Simulation summary

PbCl2-type BaBrCl (Pnma) was studied in r²SCAN0, where its cell volume per atom equals 33.5 Å^3/atom.
Within r2SCAN, CaAlBO4 (I-4) is found to have a density of 2.89 g/cm³ and a cohesive energy per atom of 6.41 eV/atom.
FeUN2Br2 (Cmcm) was studied in r²SCAN+rVV10, where its E_form equals -0.98 eV/atom.
Within r2SCAN, Y5Mg (R32) is found to have a cell volume per atom of 32.0 Å^3/atom.
Cs3AgS2 (R-3c) was studied in G0W0 from HSE06, where its minimum direct energy gap E_g from HSE06-based G₀W₀ equals 4.13 eV and its difference between the lowest direct and fundamental band gaps (E_dir − E_g) from G₀W₀ on top of HSE06 equals 0.00 eV.
CaB2C6 (F222) was studied in r2SCAN, where its theoretical band gap E_g equals 0.00 eV.
ordered Cs0.5Rb0.5NiF3 (Fm-3m) was studied in HSE06, where its E_form equals -2.62 eV/atom.
NdYOs3Si3 (P4/nmm) (no spin) was studied in r2SCAN, where its bulk modulus B equals 130 GPa.
Within r2SCAN, TcSb (P63/mmc) is found to have an E_form of 0.09 eV/atom.
Within r²SCAN+U+rVV10, β-NaMnO2 is found to have a max. atomic moment of 3.30 Bohr magnetons, a saturation magnetization of 0.00 T and a FM stabilisation energy against the most favourable competing order of -78 meV per magnetic atom. When NaMnO2 (C2/m) is measured, the ordered moment is 2.92 μB (for Mn, neutron powder diffraction).
orthorhombic ZnSiN2 (Pna21) was studied in HSE06, where its theoretical minimum direct energy gap equals 5.17 eV.
LuCl3 (P63/m) (NSP calculation) was studied in r²SCAN+rVV10, where its theoretical minimum direct energy gap equals 4.34 eV.
Cs2SrOsO6 (Fm-3m) was studied in PBE, where its cell volume per atom equals 17.4 Å^3/atom.
Ac2O3 (P-3m1) was studied in r²SCAN+rVV10, where its E_form equals -3.66 eV/atom.
Within r2SCAN, LiGaSiO4 (R3) is found to have a high-frequency dielectric constant ε_∞ (r2SCAN) of 2.68.
Within HSE06, LiPF6 (R-3) is found to have a theoretical minimum direct energy gap of 10.79 eV.